Computed values

Task: estimate the r²SCAN+rVV10 result for Ti₃FePd₁₂ (space group P6̄m2).
Answer: density of states within about 0.4 eV of the Fermi energy 0.422 states/eV per atom, electron spin polarization in an energy window around EF -13.71 % and maximum local spin moment 3.694 μB

Q: What does HSE06 give for Cu₂ZnI₄(101) surface (space group I4̄2m) (15.9 Å thick film)?
A: The theoretical band gap Eg is 3.3 eV.
As measured, Cu2ZnI4 (I-42m) has a band gap of 3.1 eV (film, optical absorption).

Q: What does HISS give for Ti₅Ni₃(110) surface (space group P4/mmm) (8.4 Å thick film)?
A: The density of states within about 0.2 eV of the Fermi energy is 0.617 states/eV per atom.

Q: What does WC give for BaMgO₂ (space group P3₁21)?
A: The E_f is -2.7 eV/atom.

Task: estimate the HSE06 result for RbMgSbBr₆(112̄0) surface (space group P312) (3.5 Å thick film) (remark: doubtful: the cell's symmetry or starting geometry may have kept it from a lower structure).
Answer: theoretical band gap Eg 2.9 eV

Task: estimate the PBEsol result for a neutral Ni-on-Cu antisite (next to 8 Al, 5 Cu and 1 Ni) in PtNi2Cu3Al6 (space group P4mm) (48-atom cell).
Answer: density of states within about 0.4 eV of the Fermi energy 0.263 states/eV per atom

Q: What does optB86b-vdW give for IrSn2 (space group Fm-3m) (remark: doubtful: it includes the strain energy of another functional's geometry)?
A: The E_f is -0.3 eV/atom.

Task: estimate the r2SCAN result for Co4Ni3Pt3 (space group Cmmm).
Answer: incompressibility 226 GPa